First-principles data

GeLa<sub>4</sub>Mg<sub>3</sub> (P4/mmm) ((110) biaxial strain, ε = +0.5%) was studied in MS-B86bl, where its computed band gap equals 0.00 eV. CuGa2Te4 (C2) was studied in LDA, where its computed band gap equals 0.00 eV. Within evGW0@r2SCAN, C<sub>2</sub>H<sub>6</sub>Mg (P2<sub>1</sub>/c) (constrained to the C<sub>2</sub>H<sub>6</sub>Zn lattice) is found to have a computed band gap of 5.11 eV. Within optPBE-vdW, Se<sub>5</sub>TeTi<sub>2</sub>Zr (P3m1) ((0001) biaxial strain, ε = -1.5%) is found to have a computed band gap of 0.00 eV. Co<sub>2</sub>La<sub>2</sub>NiPt (Imm2) was studied in r2SCAN, where its computed band gap equals 0.00 eV. Ba2AgB2S6 (C2/m) was studied in HSE06, where its computed band gap equals 0.00 eV. Within optB88-vdW, In<sub>5</sub>MnPt<sub>6</sub> (Immm) is found to have a computed band gap of 0.00 eV. Within r2SCAN50, Ag<sub>2</sub>S<sub>2</sub>Sr (P-3m1) is found to have a computed band gap of 4.43 eV. Heusler Co<sub>2</sub>MnSi was studied in M06-SX, where its computed band gap equals 0.00 eV. In the lab, it shows a band gap of 0 eV (full-Heusler, metallic, no gap). Within rSCAN, SrMg6Al2 (P4/mmm) (+1.5% biaxial strain in the (001) plane) is found to have a computed band gap of 0.00 eV. Within GW (G0W0@r2SCAN), Al<sub>2</sub>Ga<sub>2</sub>N<sub>7</sub>Sc<sub>3</sub> (R3m) is found to have a computed band gap of 2.29 eV. I<sub>4</sub>Li<sub>2</sub>Mg (Cmmm) was studied in LAK, where its computed band gap equals 4.01 eV. antifluorite Li<sub>2</sub>Te was studied in GW (G0W0@PBE), where its computed band gap equals 3.66 eV. Within SCAN, Al<sub>6</sub>Pt<sub>5</sub> (Immm) (constrained to the Ni<sub>5</sub>Al<sub>6</sub> lattice) is found to have a computed band gap of 0.00 eV. Within LDA (VWN), FePtSe (P-3m1) is found to have a computed band gap of 0.00 eV. Within PBEsol, AuBi<sub>4</sub>CuIn<sub>2</sub> (P3m1) ((0001) biaxial strain, ε = -1%) is found to have a computed band gap of 0.00 eV. Al<sub>3</sub>Ga<sub>5</sub>Se<sub>5</sub>Te<sub>3</sub> (P3m1) (at p = 1 GPa) was studied in M06-SX, where its computed band gap equals 1.14 eV. CH<sub>3</sub>F<sub>2</sub>NOS (P-1) (at p = 2 GPa) was studied in r2SCAN+D4, where its computed band gap equals 5.73 eV. C<sub>12</sub>H<sub>9</sub>NOS<sub>2</sub> (P2<sub>1</sub>/c) was studied in optB86b-vdW, where its computed band gap equals 2.69 eV. Within r2SCAN, CuTe<sub>2</sub>V (P2<sub>1</sub>/m) (↑↑↓↓ spin order) is found to have a computed band gap of 0.00 eV. Cd<sub>2</sub>HgSn<sub>2</sub>Te<sub>5</sub> (P-1) (P-1 atomic arrangement with 44% mixed pairs) was studied in HSE06, where its computed band gap equals 0.00 eV. Within N12, GaGe<sub>2</sub>Ni<sub>9</sub> (P4/mmm) is found to have a computed band gap of 0.00 eV. FeNiAl2 (P4/mmm) was studied in HSE12s, where its computed band gap equals 0.00 eV. Within LAK, Ga<sub>2</sub>VZn (I-4m2) (-1.2% strain applied along the [001] axis) is found to have a computed band gap of 0.00 eV. Within HSE06, Cu<sub>2</sub>MnS<sub>4</sub>Sn (Aem2) is found to have a computed band gap of 0.00 eV. In experiments on Cu2MnS4Sn (stannite, I-42m), the band gap is 1.59 eV (direct). NaCl-type InTe (+1.2% strain applied along the [111] axis) was studied in AM05, where its computed band gap equals 0.00 eV. Experiment gives unstrained InTe (I4/mcm) a band gap of 0.22 eV (polycrystal, optical absorption). Within TPSSh, B2Al3AsSb4 (Cm) is found to have a computed band gap of 0.40 eV. RbSc<sub>5</sub>Se<sub>4</sub>Te<sub>4</sub> (Cm) was studied in revPBE0, where its computed band gap equals 2.03 eV. NiTa (Pm-3m) was studied in WC, where its computed band gap equals 0.00 eV. Within HSE06+D3(BJ), Al<sub>2</sub>C<sub>6</sub>Cl<sub>10</sub>N<sub>2</sub>S<sub>4</sub> (P-1) (at p = 1 GPa) is found to have a computed band gap of 1.49 eV. Within HSE06, AlGa<sub>5</sub>P<sub>2</sub>Sb<sub>4</sub> (C2) is found to have a computed band gap of 1.29 eV. C10H2CuF12O4 (P-1) (at 3 GPa) was studied in HSE06+D3(BJ), where its computed band gap equals 3.71 eV.